{"formula": "Hf₂O₆Ti", "sg": "Pbcn", "xc": "r²SCAN", "calculated direct gap E_g^dir [eV]": 3.84}
{"formula": "SrMgO2", "sg": "P3121", "xc": "HSE", "calculated direct gap E_g^dir [eV]": 4.94, "calculated band gap with SOC [eV]": 4.79}
{"formula": "O₂SrTl", "sg": "Cmmm", "xc": "HSE", "calculated direct gap E_g^dir [eV]": 1.67, "calculated band gap with SOC [eV]": 0.67}
{"formula": "Hg₃MgTe₄", "sg": "P4̄3m", "xc": "HSE", "calculated direct gap E_g^dir [eV]": 0.77, "calculated band gap with SOC [eV]": 0.47}
{"formula": "NbO₄Y", "sg": "P2/c", "xc": "HSE", "calculated direct gap E_g^dir [eV]": 5.44, "theoretical density [g/cc]": 5.60, "energy relative to competing phases [meV/atom]": -96, "lab value": "NbO4Y (C2/c): density 5.52 g/cm³; NbO4Y (monoclinic fergusonite, C2/c): band gap 4.55 eV (powder, UV-vis diffuse reflectance)"}
{"formula": "AgAsRb₂S₄", "sg": "P1̄", "xc": "r²SCAN", "calculated direct gap E_g^dir [eV]": 1.93}
{"formula": "As₃Ga₄P", "sg": "P4̄3m", "xc": "HSE", "calculated direct gap E_g^dir [eV]": 1.67, "calculated band gap with SOC [eV]": 1.57, "lab value": "As3Ga4P (alloy, F-43m): band gap 1.72 eV (film, photoluminescence)"}
{"formula": "chalcopyrite AlLiTe₂", "xc": "HSEsol", "calculated direct gap E_g^dir [eV]": 2.96, "calculated band gap with SOC [eV]": 2.72, "theoretical density [g/cc]": 4.11, "energy relative to competing phases [meV/atom]": -55}